First-principles data

At the GGA-PBE level, HfCrC<sub>2</sub> in R-3m (at the lattice parameters of CrNbC<sub>2</sub>) shows a net magnetic moment μ of 0.3 Bohr magnetons per atom.
At the GGA-PBEsol level, cubic SRO in Pm-3m (pressure: 2.5 GPa) (remark: doubtful) shows a net magnetic moment μ of 0.3 Bohr magnetons per atom. When SrRuO3 (orthorhombic distorted perovskite (GdFeO3 type), Pnma) at ambient pressure is measured, the saturation moment per atom is 0.28 μB (high-field magnetization).
According to GGA-PBE, CoFeSb<sub>4</sub> in P2/m has a net magnetic moment μ of 0.1 Bohr magnetons per atom.
At the PBE+U level, Ag<sub>3</sub>CoMn<sub>3</sub>O<sub>8</sub> in P-1 shows a net magnetic moment μ of 0.9 Bohr magnetons per atom.
According to GGA-PBE, VGe<sub>3</sub> in Pm-3n (at the lattice parameters of NbGe<sub>3</sub>) has a net magnetic moment μ of 0.5 Bohr magnetons per atom.
At the PW91 level, NiAs<sub>2</sub>O<sub>6</sub> in P-31m (+2% biaxial strain in (0001), no Poisson relaxation) shows a net magnetic moment μ of 0.2 Bohr magnetons per atom.
At the vdW-DF-cx level, CoNi3 in Cmmm (+2% biaxial strain in the (001) plane) shows a net magnetic moment μ of 0.9 Bohr magnetons per atom. Experiment gives unstrained CoNi3 (alloy, Fm-3m) a saturation moment per atom of 0.9625 μB (magnetic induction).
At the optB86b-vdW level, FePtPdNi in Pmmm (-2% uniaxial strain along [001]) shows a net magnetic moment μ of 1.2 Bohr magnetons per atom.
According to GGA-PBEsol, FeCl<sub>3</sub> (iron(III) chloride) in Pm-3m (pressure: 4 GPa) has a net magnetic moment μ of 0.0 Bohr magnetons per atom.
According to GGA-PBEsol, VCr<sub>2</sub>Te<sub>4</sub> in C2/m ((001) in-plane biaxial strain of -3%) has a net magnetic moment μ of 1.0 Bohr magnetons per atom.
According to GGA-PBE, WVN<sub>2</sub> in P3m1 has a net magnetic moment μ of 0.2 Bohr magnetons per atom.
At the GGA-PBE level, CoFeB<sub>2</sub> in Pmc2<sub>1</sub> shows a net magnetic moment μ of 0.3 Bohr magnetons per atom.